Simulation summary

* Fe3Ni3Zn2C2 in Fmmm, #69: r2SCAN meta-GGA magnetic moment per atom 0.7 μ_B/atom
* Ca2Cu2SiGe in P-6m2, on the lattice of Ca2Zn2SiGe: PET-OMAD-S (machine-learned potential) (remark: without LO-TO splitting) highest phonon wavenumber at q = 0 (without LO–TO splitting) 257 cm-1
* Ti3Zn2Ge in P4/mmm, #123: DFT (PBEsol) cell volume per atom 15 A^3/atom
* Y4RuCo in I422, #97: PET-OMat-S (machine-learned potential) elastic stiffness constant C44 4.52 GPa, Hill-averaged Poisson ratio 0.403
* W2N in Pmmn: DFT-LDA cell volume per atom 12 A^3/atom
* tin diselenide in C222_1, #20: r2SCAN meta-GGA cell volume per atom 36 A^3/atom [experiment: SnSe2 (P-3m1): volume = 25.64 Å³/atom (diffraction)]
* K2Ba2GaBO6 in Cm, #8: SevenNet-0 (machine-learned potential) (remark: doubtful: the cell and its end members may not have kept one structure) ΔE_mix vs. C2/m KBaBO3 and C2/m KBaGaO3 25.29 meV atom⁻¹
* Sc3CuZn3Si2 in P-62m, #189: r2SCAN+SOC formation energy per atom -0.6 eV per atom
* A-lanthanum oxide, -1% [1-100] uniaxial strain: DFT (PBEsol) minimum optical phonon frequency ω_min at the Γ point (imaginary modes negative) 103.6 cm-1, mean phonon thermal conductivity κ_ph at a temperature of 300 K 3.856 W/m·K, 300 K lattice thermal conductivity (LTC) transverse to the c axis 3.975 W/m·K, lattice thermal conductivity κ_L along c at 300 K 3.618 W/m·K, orientation-averaged phonon thermal conductivity at 300 K for isotopically pure material 3.857 W/m·K
* Na3Tl2Br5 in C2/m: HSE06 hybrid DFT calculated bandgap 4.3 eV
* Pt3Al in Pm-3m, #221, (110)-plane biaxial strain: -1.6%: DFT-LDA cell volume per atom 14 A^3/atom
* Y3Ag2Ga in P4/mmm, #123: r2SCAN+D3(BJ) cell volume per atom 23 A^3/atom